Formula; Symmetry; Case; Method; Remark; Result; observed
Fe3CoN4; P-43m; (001) biaxial strain, ε_∥ = +1.5%, ε_⊥ = 0; r2SCAN; -; "electronic density of states near the Fermi level (within about 0.2 eV) 0.458 states/eV per atom; mean biaxial stress (tension positive) 8.835 GPa"; -
Co3RuNi4Si4; Cc; -; HSE06; doubtful: it includes the strain energy of another functional's geometry; energy relative to the Pm ordering 197.8 meV atom⁻¹; -
HfZrSi4C6; Cm; +1% isotropic strain within the (001) plane; GW (G₀W₀@r2SCAN); -; calculated smallest direct gap 0.996 eV; -
Nb2GaC MAX phase; -; [0001] axis strained uniaxially by -1%; HSE06; -; calculated band gap 0.00 eV; -
CoAuInSb; P2/m; Pm-type order, 67% pairs of dissimilar atoms; r2SCAN; -; volume per atom 19.7 Å³/atom; -
HfTiO4; Cmmm; -; HSE06; -; θ_D^el 607.8 K; -
Ba2MnP2O8; C2/m; (001) biaxial strain, ε_∥ = +1.6%, ε_⊥ = 0; PBEsol; doubtful; directional harmonic mean hole mass ⟨1/m_h*⟩⁻¹ 1.855 m_0; -
Ba2SrCdTe4; P2/m; -; PET-OMat-S (machine-learned potential); without LO-TO splitting; ω_max(Γ) 132 cm^-1; -
Ca4Bi2O; I4/mmm; +4.5% biaxial strain in the (100) plane; r2SCAN; -; electron effective mass 0.25 m_0; -
Mg6Pd2AlGa; Pmm2; [010] axis strained uniaxially by +0.5%; HSE06; -; calculated band gap 0.00 eV; -
GeTiO3; Amm2; -; PBEsol; -; directional harmonic mean hole mass ⟨1/m_h*⟩⁻¹ 0.659 m_0; -
LaClAt2; R3m; +3% isotropic strain within the (0001) plane; N12-SX; -; electron effective mass 0.78 m_0; -
SnZnS2; P3m1; -; B1WC; doubtful; calculated band gap 0.66 eV; -
CSe2; Pbcn; at 3 GPa; r2SCAN+D3(BJ); -; volume per atom 23.6 Å³/atom; -
Fe3CoMn2; C2/m; (001) biaxial strain, ε_∥ = +1.6%, ε_⊥ = 0; PBEsol+DMFT; -; calculated band gap 0.00 eV; -
beta-AgGaO2; -; +1% isotropic strain within the (100) plane; r2SCAN; doubtful; directional harmonic mean hole mass ⟨1/m_h*⟩⁻¹ 5.076 m_0; -
FeNi5; P-62m; -; PBEsol; -; E_f -0.04 eV atom⁻¹; -
Heusler TiCo2Al; Fm-3m; -; LDA; -; "electronic density of states near the Fermi level (within about 0.2 eV) 0.750 states/eV per atom; ⟨v_F⟩ 2.542 10⁵ m/s; DOS spin polarization near E_F 23.73 %; maximum atom-resolved spin moment 0.387 μB"; ordered moment = 0.35 μB (for Co)
Hf2Al; I4/mmm; -; PBEsol; -; volume per atom 19.7 Å³/atom; -
GeP2O6F2; P-3; -; r2SCAN; -; calculated band gap 6.00 eV; -
Hf4TiPt3; Cmmm; -; LDA; -; calculated band gap 0.00 eV; -
Cr3In; Pm-3n; -; SevenNet-0 (machine-learned potential); without LO-TO splitting; ω_max(Γ) 281 cm^-1; -
In3Ga3NP4As; P1; -0.75% biaxial strain in the (010) plane; r2SCAN+D4; -; calculated smallest direct gap 0.756 eV; -
Y2HfZrZn12; P-6m2; -; OFR2; doubtful: it includes the strain energy of another functional's geometry; E_f -0.28 eV atom⁻¹; -
Lu6Ga2N; Fm-3m; -; HSE06; -; bulk modulus B_0 70 GPa; -
Cu5Au2Al; I4/mmm; at the lattice parameters of Cu5Zn2Al; r2SCAN+SOC; -; electronic density of states near the Fermi level (within about 0.2 eV) 0.269 states/eV per atom; -
CuIn3; P3m1; -; PET-MAD-S 1.6 (machine-learned potential); -; E_f 0.09 eV atom⁻¹; -
CoNi3Al4; Pmmm; -1% isotropic strain within the (100) plane; r2SCAN; -; volume per atom 11.5 Å³/atom; -
CsBrF6; R-3m; -; PBEsol; -; "G_H 5.70 GPa; modulus of elasticity (Hill average) 15.06 GPa; second-order elastic constant C11 26.75 GPa; second-order elastic constant C12 10.86 GPa; second-order elastic constant C13 5.56 GPa"; -
RbLiRhF6; P312; -; SevenNet-0 (machine-learned potential); without LO-TO splitting; ω_max(Γ) 556 cm^-1; -
TiWV2C4; C2/m; -; r2SCAN; -; θ_D^el 811.4 K; -
Ta3Zr2CN4; P3m1; -; r2SCAN+SOC; -; E_f -1.16 eV atom⁻¹; -